According to r2SCAN+rVV10, monoclinic nitryl fluoride (NO2F) (space group C2/c) has a volume of 12.7 Å³ per atom. At the derived from HSE06, and from the Bethe-Salpeter equation (on r2SCAN's bands, from G0W0's gap), with any spin-orbit correction level, rhombohedral TaDy2NaO6 (space group R3) (gap: G0W0) shows an E_opt (lowest bright exciton, with any SOC correction) of 5.39 eV. At the Ziman's formula (on r2SCAN's electron-phonon coupling, with PBEsol's spin-orbit correction) level, HfTaB2N (space group R3m) (spin-orbit: if heavy) shows a d ln ρe-ph/dT at T = 300 K (r2SCAN, SOC-corrected where applicable) of 0.424 % per K. At the r2SCAN level, tetragonal In8CuTc2 (space group P4/mmm) shows a shear elastic modulus of 49 GPa and a Young's modulus (Y) of 125 GPa. At the PBEsol level, tetragonal Al2RuTc4Mo3 (space group P4/mmm) shows a ΔEf of -0.21 eV atom⁻¹. At the r2SCAN level, Li2Pd2Be7B (space group R3m) shows a ΔEf of -0.29 eV atom⁻¹. According to r2SCAN, monoclinic Hf2Au3NaO6 (space group C2/m) has a volume of 14.6 Å³ per atom. At the r2SCAN level, orthorhombic dichromium carbide (Cr2C) (space group Pnnm) shows an average 400–700 nm optical absorption per particle volume for a small spherical nanoparticle in water of 12.2 μm² per μm³. At the r2SCAN+D4 level, Y2NH2 (space group P-3m1) shows a net spin moment of 0.00 μ_B/atom. At the r2SCAN level, RuAl3 (space group I4/mmm) shows a volume of 14.2 Å³ per atom. According to r2SCAN+rVV10, trigonal nickel thiogallate (NiGa2S4) (space group P-3m1) has a κ-weighted median phonon MFP (r2SCAN, BTE, 300 K) of 75.8 nm and a four-phonon contribution to the total scattering rate of heat-carrying phonons at 300 K (BTE, r2SCAN) of 5.0 %. According to r2SCAN+DMFT at 600 K with a fixed double counting, ThMn3NiP12 (space group R-3) (double counting: fixed, bands: r2scan, kelvin: 600) has a relative resistivity variation (assumed scattering rate 1/τ → 0.1/τ) of 56 %. At the PBEsol level, rhombohedral AlSi2P (space group R3m) shows an incompressibility of 88 GPa. According to rev-vdW-DF2, hexagonal NbSn2Se2 (space group P6_3/mmc) has a net spin moment of 0.00 μ_B/atom. According to r2SCAN, VO(PO4) (space group Imm2) has a calculated electronic band gap of 1.81 eV. At the linear response in r2SCAN level, hexagonal scandium monoselenide (ScSe) (space group P6_3/mmc) shows an electron-phonon coupling parameter λel-ph of 0.34. According to r2SCAN, hexagonal Cu15Y2Ca (space group P6/mmm) (spin-orbit: if heavy) has a 300 K resistivity of 8-nm-wide square nanowires from r2SCAN, corrected for spin-orbit interaction where applicable of 12.2 μΩ-cm. According to r2SCAN, the (211) surface of Sr2TiGeO6 (space group Fm-3m) has an E_vac − E_VBM of 6.48 eV. At the HSE06 level, MgBeO2 (space group I-42d) shows a net spin moment of 0.00 μ_B/atom. According to r2SCAN+rVV10, monoclinic Sn2Zn3Te5 (space group Cm) has a calculated direct gap Eg^dir of 0.50 eV. At the r2SCAN+rVV10 level, an orthorhombic AuKH3(131) slab (space group Cmmm) shows a surface energy σ of 0.23 J m⁻². According to r2SCAN+rVV10, monoclinic CdNa4P2 (space group Cc) has a volume of 20.9 Å³ per atom. At the r2SCAN+U level, TlCu3O2 (space group F-43m) shows a ΔEf of -0.49 eV atom⁻¹. According to r2SCAN+rVV10, trigonal GeSe2O6 (space group P-3) has a highest Γ-point phonon frequency without LO–TO splitting of 903 1/cm, a position of the strongest Raman peak between 120 and 400 cm⁻¹ of 375 1/cm, a Raman efficiency of the most intense line between 120 and 400 cm⁻¹ of 357.5 10⁻⁹ per cm and steradian, an integrated intensity of the strongest Raman peak between 120 and 400 cm⁻¹ relative to the whole spectrum of 38 % and a Raman efficiency summed over all non-longitudinal modes between 120 and 400 cm⁻¹ of 556.7 10⁻⁹ per cm and steradian. At the HSE06 level, litharge (lead monoxide) shows a valence-band DOS effective mass md* from HSE06 of 3.31 m_e, a hole Fermi surface complexity factor (HSE06) of 2.8, a HSE06 hole effective mass along the lightest direction of 0.86 m_e, a largest principal hole effective mass (HSE06) of 3.19 m_e, a smallest HSE06-calculated vertical energy distance from the hole band to the next band near the VB edge of 1.93 eV and an assured p-type complexity factor at the HSE06 level of 2.8. Experimentally, CoSbTe (marcasite type, Pnnm) has a density of 8.11 g/cm³ (298 K, X-ray density). According to r2SCAN, orthorhombic CoSbTe (space group Pca2_1) has a calculated density of 8.39 g/cm3, an E_compound − E_competing phases of 39 meV/atom and an E_coh per atom of 3.32 eV atom⁻¹. According to G0W0 from r2SCAN (with r2SCAN's spin-orbit coupling added), cubic ordered In0.25Al0.75Sb (space group P-43m) has a smallest direct bandgap in single-shot GW (G₀W₀) with spin–orbit effects of 1.48 eV and a lowest direct bandgap relative to the fundamental bandgap (one-shot GW with spin-orbit interaction) of 0.02 eV. At the r2SCAN level, hexagonal Ta3ScS6 (space group P6_322) (temperature: 300) shows a lattice contribution to the thermal conductivity at 300 K, maximized over direction (Boltzmann equation, r2SCAN functional) of 28.91 W m-1 K-1, a r2SCAN-BTE orientationally averaged lattice thermal conductivity at 300 K in the isotopically pure limit of 22.23 W m-1 K-1, a four-phonon contribution to the total scattering rate of heat-carrying phonons at 300 K (BTE, r2SCAN) of 3.1 %, a κ-weighted median phonon MFP (r2SCAN, BTE, 300 K) of 128.1 nm, a r2SCAN phonon thermal conductivity in the a direction at 300 K from Boltzmann transport theory of 28.91 W m-1 K-1 and a κph(300 K) parallel to b from the Peierls–Boltzmann equation at the r²SCAN level of 28.91 W m-1 K-1. At the r2SCAN level, an orthorhombic FeMnGdO5(201) slab (space group Pbam) shows a surface energy σ of 1.21 J m⁻². According to r2SCAN+rVV10, In2AlS4 (space group Imma) has a volume of 21.4 Å³ per atom. In experiments on ThSe (Fm-3m), the volume is 25.19 Å³/atom (diffraction). According to PBEsol, NaCl-type thorium monoselenide has a volume of 25.3 Å³ per atom. Measurements on SiAs (C2/m) find a band gap of 1.45 eV (powder, diffuse reflectance). According to HSE06, rhombohedral silicon monoarsenide (SiAs) (space group R3m) has a calculated direct gap Eg^dir of 2.35 eV.